CaIn2Sb in P4/mmm / DFT (r2SCAN) / calculated density 5.989 g cm⁻³
LaScSb in I4/mmm / PET-OMat-S (machine-learned potential) / formation energy from the elements -0.9 eV per atom
MgAg2SnTe4 in Ama2 / DFT (PBEsol) / V/N 33 Å^3/atom
simple cubic barium bismuthate / DFT (PBEsol) / formation energy from the elements -1.9 eV per atom
TlH3Cu2S2O10 in C2/m / SevenNet-0 (machine-learned potential) / lowest zone-center optical phonon frequency (negative if imaginary) -431.6 cm^-1
cubic perovskite cesium tantalate / CHGNet 0.3.0 (machine-learned potential) / V/N 14 Å^3/atom
TiBrI2 in Ama2, +1% strain applied along the [010] axis / HSE06+D3(BJ) / max. atomic spin moment m_s 0.929 μB
L12 PtNi3 in Pm-3m, +2% biaxial strain in the (111) plane / MEAM (force field) / V/N 12 Å^3/atom
Cs2SnCl2At2 in I4/mmm, pressure: 0.5 GPa / mTASK (remark: doubtful: the result may have an error that comes from the set-up or the analysis) / CBM effective mass 0.30 m₀
BaCrSe3 in Pm-3m, on the lattice of BaMoSe3 / hybrid DFT (HSE06) / calculated bandgap energy 0.0 eV
Rb2K2AgAuAs2 in Pm / PET-MAD-S 1.6 (machine-learned potential) / V/N 31 Å^3/atom
FrKNaAs in P-3m1 / DFT (r2SCAN) / compression modulus 8 GPa
MgIn2SnO6 in P-3m1 / evGW0@r2SCAN / calculated smallest valence-to-conduction band gap at the same k-point 1.786 eV / median of the energy distribution of optical transitions 9.242 eV
Mo2TiSe3Te3 in P3m1 / rev-vdW-DF2 / electronic DOS in a window of about ±0.2 eV centered on the Fermi energy 0.566 states/eV per atom
W2Si3Ge in Amm2 / DFT (PBEsol) / V/N 14 Å^3/atom
α-zinc phosphide in P42/nmc, -1% (001) biaxial strain / DFT (PBEsol) / V/N 18 Å^3/atom [experimental value: unstrained Zn3P2 (P42/nmc): volume = 18.59 Å³/atom (diffraction)]